1. I₆NaTa (space group C2/m, no. 12), +1% biaxial strain in the (010) plane: HSE06+D3 volume 41.4 Å³ per atom
2. O₈S₂SrZn (space group P-3, no. 147): r2SCAN volume 12.4 Å³ per atom
3. H₄Si (space group I-43m, no. 217), -2.4% biaxial strain in the (111) plane: r²SCAN+rVV10 volume 12.2 Å³ per atom
4. AlCo₂Rh₂Ti₂Zn (space group P4mm, no. 99): r2SCAN volume 13.1 Å³ per atom
5. Br₂Ce₂Ge (space group P-3m1, no. 164): rev-vdW-DF2 volume 30.8 Å³ per atom
6. AgIn₂Ni₃Zr₂ (space group P-4m2, no. 115), -1.5% uniaxial strain along [001]: PET-OMat-S (machine-learned potential) volume 16.7 Å³ per atom
7. Co₉CuTiW (space group R3m, no. 160): EAM (force field) volume 12.1 Å³ per atom
8. chalcopyrite AgAlS2 (space group I-42d), at 2 GPa: HSE12 volume 20.7 Å³ per atom; vs experimental value: AgAlS2 (I-42d) at ambient pressure: volume = 20.80 Å³/atom (diffraction)
9. C₈H₁₆N₂O₈S₂ (space group P-1, no. 2), at 3 GPa: PET-MAD-S 1.6+D3(BJ) (machine-learned potential) volume 8.0 Å³ per atom; vs experimental value: C8H16N2O8S2 (P-1) at ambient pressure: volume = 9.32 Å³/atom (295 K, diffraction)
10. AlNd₂Ni₄Si₃ (space group P-4m2, no. 115): BEEF-vdW volume 16.1 Å³ per atom
11. C₃Nb₂Ta₂Ti₂ (space group C2/m, no. 12), +1.5% uniaxial strain along [100]: PBEsol volume 13.4 Å³ per atom
12. Cu₂PbRhSc₄ (space group R-3m, no. 166): PET-OMat-S (machine-learned potential) volume 19.0 Å³ per atom
13. BeCu₂GeS₄ (space group I-4, no. 82): PET-OMat-S (machine-learned potential) volume 17.5 Å³ per atom
14. B₂Nb (space group R-3m, no. 166): PET-OMat-S (machine-learned potential) volume 10.0 Å³ per atom
15. AsCdNaO₄ (space group I-4, no. 82): SevenNet-0 (machine-learned potential) volume 17.3 Å³ per atom; vs experimental value: AsCdNaO4 (Pnma): volume = 13.66 Å³/atom (293 K, diffraction)
16. tetragonal β-Bi₂O₃: PBEsol volume 16.8 Å³ per atom; vs experimental value: volume = 16.91 Å³/atom (diffraction)